Computed values

At the PBE+D3(BJ) level, the (11-20) facet of hexagonal MgB2 (4.6 Å film) shows an electron work function of 4.35 eV. According to PET-MAD-S 1.6 (machine-learned potential), Li5Zn (P-62m, hexagonal) (remark: doubtful: the cell and its end members may not have kept one structure) has a mixing energy relative to Li and Zn in the P63/mmc structure of -53.46 meV/atom. According to LAK, a neutral vacant Zr site in ZrTi3N4 (Pm-3m, cubic) (32-atom cell, from the pure elements) (remark: doubtful: it includes the strain energy of another functional's geometry) has a ΔEf of 2.59 eV. According to DFT-PBEsol, Sc at the Zr position in Zr2Si (I4/mcm, tetragonal) (1 in 16) has a near-Fermi-level density of states (DOS, window half-width ≈ 0.4 eV) of 0.626 states/eV per atom. At the PET-OMAD-S (machine-learned potential) level, neutral As on the P site in Al4AsSb2P (Pm, monoclinic) (32-atom cell, from the pure elements) shows a ΔEf of 0.10 eV. According to PBE+D3(BJ), WV2MoO10 (P-4, tetragonal) has an a of 6.588 angstrom, a lattice parameter c of 4.358 angstrom, a density of 4.755 g/cm3, an average nearest-neighbour interatomic distance of 1.726 angstrom and an average interlayer spacing of 4.358 angstrom. At the DFT-PBE level, PbSiCSn (Cm, monoclinic) shows an enthalpy of formation of 0.61 eV/atom. At the GW (G0W0@PBE) level, ZnCdGeSiO6 (R3, rhombohedral) shows a calculated Eg of 4.25 eV. At the DFT-r2SCAN level, elpasolite Rb2NaYF6 shows an a of 8.816 angstrom. When Rb2NaYF6 (Fm-3m) is measured, a = 8.895 Å (diffraction). At the HSE06@PBE level, the (100) surface of LiBeAs (P4/nmm) (5.6 Å film) shows an electron affinity of 3.49 eV. According to PBE+D3, S substituting for N (next to 3 Si) in Ge3Si3N8 (R3) (1 in 16) has a calculated largest eigenvalue gap in the neighborhood of the Fermi level of 1.815 eV and a calculated E_LUMO − E_HOMO of 0.000 eV. At the PBE+D3(BJ) level, the (10-10) surface of TlSe (P63/mmc) (13.5 Å film) shows an electron work function of 4.91 eV.